Computed values

ordered Hf₀.₄Ti₀.₆N in No. 12 (ε_biax = +2% in the (001) plane) was studied in DFT (r2SCAN), where its V/N equals 11 Å^3/atom.
Within PET-OMAD-S (machine-learned potential), GeBiSbS4 in I-4m2 is found to have a V/N of 23 Å^3/atom.
Within DFT-PBEsol, NaI in Fm-3m (+1% biaxial strain in the (111) plane) is found to have a V/N of 33 Å^3/atom. As measured, unstrained NaI (Fm-3m) has a volume of 33.90 Å³/atom (diffraction).
VInPb₂O₆ in No. 25 (ε_biax = -1% in the (001) plane) was studied in rev-vdW-DF2, where its V/N equals 15 Å^3/atom.
Within DFT-PBEsol, SrSbNO₂ in No. 140 is found to have a V/N of 13 Å^3/atom.
Within DFT-PBE, Co₅Ir in No. 38 (at 1.5 GPa) is found to have a V/N of 11 Å^3/atom.
Within PET-MAD-S 1.6 (machine-learned potential), ordered Zr₀.₅Ti₀.₅Si₂ in No. 12 (ε_biax = -0.8% in the (100) plane) is found to have a V/N of 15 Å^3/atom.
Al₈Mn₄Lu in No. 139 (at 4 GPa) was studied in DFT-PBE, where its V/N equals 14 Å^3/atom.
W₂Ta₂Ge₃Si₅ in No. 6 (+3.6% [001] uniaxial strain) was studied in DFT (r2SCAN), where its V/N equals 15 Å^3/atom.
NiSi₂ in No. 225 was studied in DFT-PBE, where its V/N equals 13 Å^3/atom. In the lab, it shows a volume of 13.17 Å³/atom (diffraction).
Within DFT-PBE, Ga2AlInO6 in R3 is found to have a V/N of 10 Å^3/atom.
Within DFT-PBE, In₃Al₂As₃Bi₂ in No. 160 is found to have a V/N of 31 Å^3/atom.
trigonal Te in P3121 was studied in optB88-vdW, where its V/N equals 34 Å^3/atom. As measured, it has a volume of 33.77 Å³/atom (diffraction).
Within DFT-PBE, Ga₅P₂As₂Sb in No. 160 (ε_biax = -2.4% in the (10-10) plane) is found to have a V/N of 23 Å^3/atom.
ordered Sn₁.₅Ge₀.₅C in No. 156 was studied in PBE+D3(BJ), where its V/N equals 20 Å^3/atom.
ReWO₆ in No. 123 (at 12 GPa) was studied in DFT-PBE, where its V/N equals 13 Å^3/atom.
PbMg₂ in No. 225 (+3% [001] uniaxial strain) was studied in PET-OMat-S (machine-learned potential), where its V/N equals 28 Å^3/atom. As measured, unstrained PbMg2 (Fm-3m) has a volume of 26.62 Å³/atom (diffraction).
LiF was studied in PBE+D4, where its V/N equals 8 Å^3/atom. In experiments on LiF (Fm-3m), the volume is 8.17 Å³/atom (diffraction).
OsMg₄N₄ in No. 215 was studied in PET-OMat-S (machine-learned potential), where its V/N equals 13 Å^3/atom.
Within DFT-PBE, HfSnPb₂O₆ in No. 123 is found to have a V/N of 14 Å^3/atom.
ordered Al₀.₅Ga₀.₅Sb in No. 115 was studied in DFT (LDA), where its V/N equals 28 Å^3/atom.
Within DFT-PBE, Bi₈Ni₄Ho₃ in No. 55 is found to have a V/N of 24 Å^3/atom.
Within MACE-MPA-0 (machine-learned potential), HgZn3Se4 in Cm is found to have a V/N of 25 Å^3/atom.
Within AM05, Hg2Cd2S3Se in P3m1 is found to have a V/N of 26 Å^3/atom.
ordered InP₀.₅Sb₀.₅ in No. 160 was studied in DFT-PBEsol, where its V/N equals 30 Å^3/atom.
Within EAM (force field), Mo₃Fe₅ in No. 229 is found to have a V/N of 13 Å^3/atom.
Within rigid-ion Morse (force field), Sc₂ZnSiO₆ in No. 87 (remark: doubtful: it relaxed to a cell whose proportions differ from the given one's by over 8%) is found to have a V/N of 10 Å^3/atom.
Within DFT (r2SCAN), TlGeI₃ in No. 160 is found to have a V/N of 44 Å^3/atom.
3R-GaSe was studied in optB88-vdW, where its V/N equals 26 Å^3/atom. Measurements on GaSe (P63/mmc) find a volume of 24.24 Å³/atom (diffraction).
Mg₃As₂ in No. 224 was studied in DFT-PBEsol, where its V/N equals 23 Å^3/atom. Experiment gives it a volume of 22.70 Å³/atom (diffraction).
Within GFN1-xTB (tight binding), ordered Ga₁.₅Al₀.₅O₃ in No. 146 (ε_biax = +1.5% in the (0001) plane) is found to have a V/N of 11 Å^3/atom.
Al₄Ni₁₅Ti in No. 123 was studied in DFT-PBEsol, where its V/N equals 11 Å^3/atom.